Calculated properties

Within HSE06 hybrid DFT, PbSe<sub>3</sub> (P2<sub>1</sub>/m, monoclinic) is found to have a calculated band-gap energy of 0.89 eV.
Within r²SCAN+rVV10, Sn<sub>2</sub>AgTe<sub>3</sub> (Immm, orthorhombic) is found to have a bulk modulus of 54 GPa.
Ru<sub>2</sub>NpSi<sub>2</sub> (I4/mmm, tetragonal) was studied in r2SCAN meta-GGA, where its density ρ equals 9.78 g/cm^3, its energy relative to competing phases equals -154 meV per atom, its cohesive energy (E<sub>coh</sub>) equals 6.12 eV/atom and its DOS at E<sub>F</sub> equals 0.50 per eV per atom.
tetrataenite (NiFe) was studied in r2SCAN meta-GGA, where its bulk modulus equals 196 GPa.
chalcopyrite AlAgSe<sub>2</sub> (I-42d, tetragonal) was studied in PBEsol, with HSE06's band energies, where its acoustic phonon contribution to electron resistivity (to the nearest 5%) equals 5 %, its electron momentum relaxation time equals 61 fs, its μ<sub>n</sub> from full matrix elements, maximum over axes equals 650 cm² V⁻¹ s⁻¹, its n-type Seebeck coefficient magnitude predicted by that model for 10¹⁸ carriers/cm³ equals 240 μV K⁻¹, its HSE06 electron DOS effective mass equals 0.17 m_0 and its μ<sub>e</sub> ⊥ c (tetragonal, trigonal or hexagonal) equals 580 cm² V⁻¹ s⁻¹.
MgHfO3 (R3c) was studied in r2SCAN meta-GGA, where its lattice thermal conductivity along the a axis at 300 K from the Boltzmann transport equation with r2SCAN equals 11.36 W/(m K), its r2SCAN lattice thermal conductivity κ<sub>L</sub> in the b direction at 300 K from the phonon Boltzmann equation equals 11.36 W/(m K), its lattice thermal conductivity along [001] at 300 K obtained by solving the BTE with r2SCAN force constants equals 13.54 W/(m K), its phonon mean free path at 50% cumulative lattice thermal conductivity at 300 K (BTE, r2SCAN) equals 72.9 nm, its r2SCAN-BTE orientationally averaged lattice thermal conductivity at 300 K in the isotopically pure limit equals 12.19 W/(m K) and its proportion of heat-carrying phonon scattering due to four-phonon interactions in an r2SCAN BTE calculation at 300 K equals 4.0 %.
When VInO4 (Cmcm) is measured, the bulk modulus is 69 GPa (CrVO4-type). Within r2SCAN meta-GGA, CrVO4-type VInO<sub>4</sub> is found to have a bulk modulus of 87 GPa.
Nd3AlGe3 (Imm2) was studied in r2SCAN meta-GGA, where its formation energy equals -0.84 eV/atom.
Within HSE06 hybrid DFT, Y2HgO4 (C2/m) is found to have a calculated band-gap energy of 3.72 eV.
Within r2SCAN meta-GGA, Ba3Mo2O9 (R-3c) is found to have a mean atomic volume of 14.7 A^3/atom.
AlPt<sub>2</sub> (Pmma, orthorhombic) was studied in G0W0 from r²SCAN, where its G0W0 electron lifetime at 2 eV equals 11.5 fs, its G₀W₀ IMFP for 2 eV electrons equals 9.0 nm, its G₀W₀ IMFP for 5 eV electrons equals 2.66 nm, its hot-hole lifetime at 2 eV (G0W0) equals 8.7 fs and its hot-hole inelastic mean free path λ<sub>h</sub> at 2 eV from one-shot GW equals 1.6 nm.
Within r2SCAN meta-GGA, orthorhombic ZnSnN2 (Pna21) is found to have a density ρ of 6.54 g/cm^3, an energy relative to competing phases of -71 meV per atom and a cohesive energy (E<sub>coh</sub>) of 3.67 eV/atom.
Zr<sub>2</sub>LiN<sub>3</sub> (Cmcm, orthorhombic) was studied in HSE06 hybrid DFT, where its calculated direct gap E<sub>g</sub>^dir equals 1.35 eV, its calculated energy gap including spin-orbit interaction equals 1.34 eV, its density ρ equals 4.67 g/cm^3 and its energy relative to competing phases equals 110 meV per atom.
Within r2SCAN meta-GGA, V<sub>2</sub>ThHgO<sub>8</sub> (I-4m2, tetragonal) is found to have a net magnetic moment μ of 0.00 μ_B/atom.
Zr6ZnTe2 (P-62m) was studied in r2SCAN meta-GGA, where its density ρ equals 7.34 g/cm^3, its energy relative to competing phases equals -40 meV per atom, its cohesive energy (E<sub>coh</sub>) equals 5.08 eV/atom and its DOS at E<sub>F</sub> equals 0.41 per eV per atom.
Experiment gives WNiBa2O6 (Fm-3m) a volume of 13.12 Å³/atom (diffraction). double perovskite WNiBa<sub>2</sub>O<sub>6</sub> was studied in r2SCAN meta-GGA, where its mean atomic volume equals 13.2 A^3/atom.
BaSnS3 (Pnma) (temperature: 300) was studied in DFT (PBEsol), where its c-axis lattice thermal conductivity at 300 K (BTE, PBEsol) equals 1.97 W/(m K).
Experimentally, V2O5 (Pmmn) has a static permittivity of 13.84. Within r2SCAN meta-GGA, alpha-V<sub>2</sub>O<sub>5</sub> (Pmmn, orthorhombic) is found to have an ε(0) of 16.6.
Ti4Al3 (P6/mmm) was studied in r2SCAN meta-GGA, where its square root of the Fermi-surface average of v_F² equals 3.98 10⁵ m/s, its a-axis plasma energy ħω_p equals 3.01 eV, its ħω_p,b equals 3.01 eV and its c-axis plasma energy ħω_p equals 4.42 eV.
Within r²SCAN+rVV10, Zn<sub>3</sub>Se<sub>2</sub>S (Cc, monoclinic) is found to have a formation energy of -0.87 eV/atom.
Nb<sub>2</sub>SrRbO<sub>6</sub> (P4/mmm, tetragonal) was studied in r²SCAN, from the Fermi surface, where its mean intraband plasma frequency equals 3.80 eV.
A (331) slab of D03 Mn<sub>3</sub>Si was studied in r2SCAN meta-GGA (remark: perhaps lowered by a distortion), where its specific surface energy equals 1.78 J/m^2.
MnCuAg<sub>2</sub>O<sub>4</sub> (P2/m, monoclinic) was studied in r²SCAN+U (remark: without scattering by spins), where its a-axis lattice thermal conductivity κ<sub>lat</sub> at 300 K (r2SCAN+U, phonon BTE) equals 6.81 W/(m K), its b-axis lattice thermal conductivity κ<sub>l</sub> at T = 300 K from Boltzmann transport theory at the r²SCAN+U level equals 19.19 W/(m K), its κ<sub>ph</sub> ∥ c (300 K, BTE, r2SCAN with Hubbard U) equals 14.42 W/(m K), its lattice thermal conductivity along the most conductive direction at 300 K (BTE, r2SCAN+U) equals 19.19 W/(m K) and its average lattice thermal conductivity of the isotopically pure crystal at 300 K (BTE, r2SCAN+U) equals 13.39 W/(m K).
CaV2O6 (C2/m) was studied in r2SCAN meta-GGA, where its density ρ equals 3.10 g/cm^3, its energy relative to competing phases equals -11 meV per atom and its cohesive energy (E<sub>coh</sub>) equals 5.98 eV/atom.